Computed values

[DFT (PBEsol)] orthorhombic Ga1 Mg2 Si1 [Amm2], [100] axis strained uniaxially by -2.25% (remark: without LO-TO splitting): ω_max(Γ) = 338 cm-1
[DFT (r2SCAN)] rock-salt ZrN [Fm-3m]: lattice constant a = 4.586 Å, density ρ = 7.246 g/cc, nearest-neighbor distance averaged over all atoms = 2.293 Å, shortest center-to-vertex distance in the N coordination polyhedron = 2.293 Å, longest N–X distance (X = first-shell neighbor) = 2.293 Å; vs experimental value: a = 4.575 Å, density 7.35 g/cm³ (theoretical full density)
[DFT (r2SCAN)] KBiF4 [P4/mmm]: hole effective mass (harmonic mean over directions) = 3.661 m_0
[DFT (r2SCAN)] orthorhombic IST [Immm]: DOS near E_F (about ±0.2 eV) = 0.277 states/eV per atom